First-principles data

B2 YAg, without spin polarization | DFT (r2SCAN) | volume: 24 Å³/atom; vs experiment: YAg (Pm-3m): volume = 23.52 Å³/atom (diffraction)
antimony chloride oxide in R3̄ | r2SCAN+rVV10 | energy of formation: -1.3 eV/atom; vs experiment: SbOCl (monoclinic, P21/c): formation enthalpy = -380 kJ/mol (298 K)
ZnBeS2 in I-42d | r2SCAN+rVV10 | bulk modulus: 90 GPa
Hf2Co2SnSb in I-42d | r2SCAN+DMFT at 600 K with no U on the anions and a fixed double counting | daylight transmittance of a metal's 10 nm film by DMFT: 23 % | paramagnet's gap in DMFT's optics: 0.0 eV | weight of the conductivity under 0.5 eV by DMFT, as a share of the bands': 87 % | absorption coefficient at 5000 nm by DMFT: 26.2 per μm | reflectance at 5000 nm by DMFT: 89 % | solar absorptance of a flat surface by DMFT: 58 %
Pd₂Te₃ in R3̄m | r2SCAN+rVV10 | net moment: 0.0 μB/atom
Ta₂BeB₂ in P4/mbm | r2SCAN, from the Fermi surface | mean plasma frequency: 5.06 eV
K₈Ba₄Y₄Se₁₁SI₃Br in P2₁/m | DFT (r2SCAN) | bulk modulus: 25 GPa
Mg3Pt3Ge4 in Im-3m | r2SCAN, from the optical spectrum | plasma energy of the free electrons: 3.31 eV